Q: What does HSE06 give for Rb1 S1 Se3 [P1̄]?
A: The calculated lowest direct bandgap is 0.86 eV and the calculated E_gap with SO coupling is 0.48 eV.

Task: estimate the HSE06 result for Fe2GeO5 [Cmcm].
Answer: calculated lowest direct bandgap 3.75 eV

Q: What does HSE06 give for MgCdSe2 [P-4m2]?
A: The calculated lowest direct bandgap is 2.49 eV, the calculated E_gap with SO coupling is 2.36 eV and the calculated min. direct gap (incl. SOC) is 2.36 eV.

Task: estimate the HSE06 result for KYRuH6 [F-43m].
Answer: calculated lowest direct bandgap 3.74 eV and calculated E_gap with SO coupling 3.58 eV

Task: estimate the HSE06 result for CsPbScI6 [P312].
Answer: calculated lowest direct bandgap 3.47 eV, calculated E_gap with SO coupling 2.95 eV and calculated min. direct gap (incl. SOC) 2.95 eV

Q: What does HSE06 give for Sr2SmCu2NbO8 [I4/mcm] (remark: 4f levels left out)?
A: The calculated lowest direct bandgap is 3.23 eV.

Q: What does HSE06 give for Mg2 S6 Tl3 U1 [C2/m]?
A: The calculated lowest direct bandgap is 2.37 eV.

Task: estimate the HSE06 result for Cr1 I1 S1 [Pmmn].
Answer: calculated lowest direct bandgap 1.53 eV and calculated E_gap with SO coupling 1.25 eV

Q: What does HSE06 give for RbKTeF6 [P3]?
A: The calculated lowest direct bandgap is 6.37 eV, the calculated E_gap with SO coupling is 6.03 eV and the calculated min. direct gap (incl. SOC) is 6.17 eV.

Q: What does GW (G₀W₀@r2SCAN) give for Bi1 F1 S2 Sr1 [P4/nmm]?
A: The calculated lowest direct bandgap is 1.41 eV, the Z_VBM is 0.75, the quasiparticle weight at the conduction band minimum is 0.77, the calculated E_gap with SO coupling is 0.90 eV and the calculated min. direct gap (incl. SOC) is 0.90 eV.
Measurements on it find an optical gap of 1.07 eV (at an unstated temperature, by optical absorption, on a powder).

Q: What does HSE06 give for Ca1 O6 Ru1 Ti1 [P3̄]?
A: The calculated lowest direct bandgap is 0.97 eV.

Task: estimate the HSE06 result for In1 Se8 V6 [P1̄].
Answer: calculated lowest direct bandgap 0.98 eV